ErBi2O4I (P4/mmm): calculated and measured properties

Volume: measured: 18.07 Å³/atom (diffraction) | calculated: DFT (PBE) 18.76 Å³/atom; r2SCAN+rVV10 17.94 Å³/atom; r2SCAN meta-GGA 18.27 Å³/atom
Lattice constant c: measured: 9.554 Å (diffraction) | calculated: DFT (PBEsol) 9.516 Å
Lattice constant a: measured: 3.89 Å (diffraction) | calculated: DFT (PBEsol) 3.877 Å